compound & space group & case & method & theoretical band-gap energy [eV] & experiment \\
\hline
LuCuO$_2$ & P6$_3$/mmc, #194 & - & r2SCAN & 2.8 & - \\
Ti3B2 & P4/mbm & on the lattice of V3B2 & HSE06 & 0.0 & - \\
HgTe & Pnma, #62 & - & HSE06+D3(BJ) & 0.7 & HgTe (zincblende, F-43m): band gap 0.0 eV (298 K, zero-gap, direct) \\
Ba$_5$In & P4/mmm, #123 & (100) in-plane biaxial strain of -1.2% & HSE06 & 0.0 & - \\
D022 VNi$_3$ & - & (001) in-plane biaxial strain of -0.75% & r2SCAN & 0.0 & - \\
K2ClBr & P4/mmm & - & PBEsol & 4.6 & - \\
NiPtAl$_2$ & Fm-3m, #225 & - & HSE06 & 0.0 & - \\
CaBi$_2$S$_4$ & Cmcm, #63 & - & DD-r²SCANH+SOC & 0.9 & - \\
CuAl$_2$Si & P6$_3$/mmc, #194 & - & WC & 0.0 & - \\
GaB$_3$P$_2$Sb$_2$ & Cmm2, #35 & - & LDA & 0.0 & - \\
CsAlS2 & Ama2 & - & HSE06 & 4.2 & - \\
TaTe$_4$ & P4/mcc, #124 & +1.6% axial strain along [001] at fixed cross-section & HISS+SOC & 0.0 & unstrained TaTe4 (P4/mcc): band gap 0 eV (metallic, no gap) \\
CaAl2S4 & R-3m & +4.5% shear strain between [1-100] and [0001] & r2SCAN & 2.3 & CaAl2S4 (Fddd): optical gap 4.83 eV (at 13 K, by optical absorption, on a single crystal) \\
Ca$_4$AsBiO & I4mm, #107 & - & HLE16 & 1.5 & - \\
GeSi$_3$ & Pmma, #51 & uniaxial [100] strain of +2% & LDA & 0.2 & - \\
EuMg$_2$Ag & Cmcm, #63 & - & HSE06 & 0.0 & - \\